First-principles data

PbHfO3 (space group Pbam); vdW-DF3-opt2; bulk modulus: 137 GPa; vs experiment: bulk modulus 142 GPa (orthorhombic perovskite)
perovskite calcium stannate, geometry optimized with r2SCAN; RPA; bulk modulus: 172 GPa; vs experiment: bulk modulus 166 GPa (powder, ultrasonic interferometry)
LiCa3OsO6 (space group R-3c); optB88-vdW (remark: in its own antiferromagnetic order); net magnetic moment: 0.00 μB/atom
brown phase BaCuNd<sub>2</sub>O<sub>5</sub>; GGA-PBE; electronic permittivity: 5.60
yttrium tritelluride (space group Cmcm); GGA-PBE; lattice constant a: 4.316 Å; lattice constant b: 27.061 Å; lattice constant c: 4.378 Å
Magnéli phase O<sub>9</sub>V<sub>5</sub>; RPBE; formation energy: -2.18 eV/atom; vs experiment: formation enthalpy -3380.4 kJ/mol (298 K)
alpha-copper(I) thiocyanate; PBE+D3; formation energy: 0.21 eV/atom
CaV2O6 (space group C2/m), on the r2SCAN structure; HSE06 with spin-orbit coupling; calculated least direct gap: 4.53 eV
Na2O (space group Fm-3m); B3LYP; formation energy: -1.41 eV/atom; vs experiment: formation enthalpy -414.22 kJ/mol (298.15 K)
Cr (space group Im-3m); revTPSS; volume: 11.5 Å³/atom; vs experiment: volume 11.99 Å³/atom (diffraction)
M'-yttrium tantalate, geometry optimized with r2SCAN; an optimally tuned hybrid with spin-orbit coupling; calculated band gap: 6.39 eV; vs experiment: band gap 5.1 eV (powder, absorption edge and luminescence excitation)
cubic cesium lead chloride (space group Pm-3m); r2SCAN meta-GGA; bulk modulus: 25 GPa; vs experiment: bulk modulus 20.5 GPa (cubic perovskite, single crystal, 323 K, adiabatic, Hill average from single-crystal elastic constants, ultrasonic pulse)
Hg<sub>2</sub>Pt (space group P4/mmm); B3LYP; Debye temperature: 163 K; vs experiment: Debye temperature 167 K (tetragonal, 199Hg Mössbauer recoil-free fraction)
Cl<sub>3</sub>HgTl (space group Pnma); r2SCAN0; lattice constant a: 9.309 Å; lattice constant b: 4.389 Å; lattice constant c: 14.077 Å; vs experiment: a = 9.16, b = 4.355, c = 14.04 Å (powder X-ray diffraction, on the paper's own axes)
CdI2-type titanium dichloride; LAK (remark: it relaxed far from the starting structure); formation energy: -1.90 eV/atom; vs experiment: formation enthalpy -123 kcal/mol (298 K)
gadolinium orthoferrite (FeGdO3); GGA-PBEsol; volume: 11.2 Å³/atom; vs experiment: volume 11.50 Å³/atom (diffraction)